Calculated properties

[PBEsol] Mg2O4Zr (Imma, No. 74): shear modulus (Hill average) = 69.12 GPa, Young's modulus (Hill average) = 178.1 GPa, Poisson's ratio (Hill average) = 0.288, longitudinal speed of sound in a polycrystal = 7.529 km/s, transverse speed of sound in a polycrystal = 4.107 km/s
[HSE06+D3(BJ)] NiNO2F6 (Cmmm), at 1.5 GPa: volume = 12 Å³ per atom
[LDA] CuGaO2 (I-42d, No. 122): density of states within about 0.2 eV of the Fermi level = 0.586 states/eV per atom
[PBEsol] MgNa2SSe3Sn (Cm, No. 8): lowest optical phonon at the zone centre (negative if imaginary) = 48.27 cm⁻¹
[HSE06] BiK2Li4Sb (Pmm2, No. 25): calculated band gap = 1.1 eV
[SCAN+rVV10] TiS2 (Pbca): calculated smallest direct gap = 0.621 eV
[MACE-MPA-0 (machine-learned potential)] GaLuTi (P4/nmm, No. 129) (remark: doubtful: it relaxed to a cell whose proportions differ from the given one's by over 8%): bulk modulus = 83 GPa
[PBEsol] S3Sc2 (C2/m, No. 12), -1.5% axial strain in the [010] direction: lowest optical phonon at the zone centre (negative if imaginary) = 81.63 cm⁻¹
[GFN1-xTB (tight binding)] O5SeTi6 (P-62m, No. 189), ε_biax = +1% in the (10-10) plane (remark: doubtful: the gap is so narrow that the bands may be crossed or inverted): calculated smallest direct gap = 0.046 eV
[r2SCAN] GaIn4P4Sb (Imm2, No. 44): formation energy = -0.3 eV per atom
[r2SCAN] Ga3In3P4Sb2 (P3m1, No. 156), constrained to the In3Ga3As4Sb2 lattice (remark: without LO-TO splitting): highest zone-center phonon = 336 cm⁻¹
[HSE06] AgAl2LiTe4 (I-4, No. 82) (remark: without LO-TO splitting): highest zone-center phonon = 329 cm⁻¹
[r2SCAN] Sr3La3AlGa2Si3 (C2): formation energy = -0.6 eV per atom
[PBEsol] rhombohedral KNbO3, -1.5% axial strain in the [1-100] direction: volume = 13 Å³ per atom; vs expt.: unstrained KNbO3 (P4mm): volume 12.98 Å³/atom (diffraction)
[r2SCAN+D3(BJ)] NaTaOCl4 (C2) (remark: without LO-TO splitting): highest zone-center phonon = 528 cm⁻¹
[PBEsol] N4VW3 (Amm2, No. 38), constrained to the TaW3N4 lattice: mean distance to the nearest neighbour = 2.175 Å, mean distance from the V site to its 6 nearest neighbours = 2.181 Å